compound, symmetry, system, method, shear sound speed (polycrystalline) [km s⁻¹], Debye temperature (elastic) [K], observed
Al2AsSb, P-4m2, -, DFT-PBE, 2.936, 324.9, -
WO3, P4/nmm, -, r2SCAN+rVV10, 3.834, 528.0, "WO3 (phase not stated): Debye temperature 380 K (1 to 55 K, calorimetric, heat capacity)"
rhombohedral ordered In0.2Al0.8P, "R3m, No. 160", -, DFT-PBE, 3.878, 459.1, -
tetragonal CuCoFe2, "I4/mmm, No. 139", -, EAM (force field), 2.208, 326.0, -
orthorhombic Pt2Os, "Immm, No. 71", -, DFT-PBE, 2.467, 332.6, -
monoclinic AlInScN3, "C2/m, No. 12", -, PET-OMAD-S (machine-learned potential), 4.512, 675.8, -
orthorhombic Zr3GeO8, "Pmmm, No. 47", -, DFT-PBE, 4.146, 596.0, -
orthorhombic ordered AlP0.5As0.5, "Pmn21, No. 31", -, PBEsol+D3(BJ), 3.678, 441.3, -
monoclinic ordered Ge0.25Si0.75O2, "C2/m, No. 12", -, DFT (r2SCAN), 6.487, 1062, -
InNbO2S2, P21, -, DFT-PBEsol, 2.661, 352.1, -
cubic spinel cadmium indate, -, -, DFT-PBE, 2.585, 354.4, -
CuTe, Fm-3m, -, DFT (LDA), 1.926, 239.4, -
tetragonal AlGa2As3, "I-4m2, No. 119", -, DFT-PBEsol, 2.961, 345.4, -
monoclinic HfO2, P21/c, -, DFT-PBEsol, 3.186, 471.1, "Debye temperature 484 K (polycrystal, from elastic constants, from sonic-resonance elastic moduli)"
tetragonal AlGa2P3, "I-4m2, No. 119", -, DFT-PBE, 3.804, 456.2, -
wurtzite aluminum phosphide, -, -, DFT (LDA), 4.358, 532.1, AlP (F-43m): Debye temperature 687 K (300 K)
hcp iridium, "P63/mmc, No. 194", -, DFT-PBE, 2.571, 350.7, "Ir (Fm-3m): transverse speed of sound 3.145 km/s (298 K, quasi-isotropic), Debye temperature 420 K (low-temperature value)"
rhombohedral GeSi5C5Sn, "R3, No. 146", -, DFT-PBE, 5.472, 766.2, -
hexagonal ordered Si0.5Sn0.5, "P63mc, No. 186", -, GFN1-xTB (tight binding), 2.238, 248.0, -
Ba3ZrSn2O9, P4/mmm, -, DFT (r2SCAN), 3.858, 523.9, -
monoclinic Hf2ScLaO7, "C2/c, No. 15", "C2 ordered phase, 33% dissimilar pairs", SevenNet-0 (machine-learned potential), 2.077, 274.1, -
monoclinic CSi2O6, "C2, No. 5", -, DFT-PBEsol, 4.598, 692.5, -
tetragonal ordered Sn0.2Si0.8C, "I-4m2, No. 119", -, GFN1-xTB (tight binding), 5.372, 782.8, -
monoclinic B3N2As, "Cm, No. 8", -, GFN1-xTB (tight binding), 4.785, 730.1, -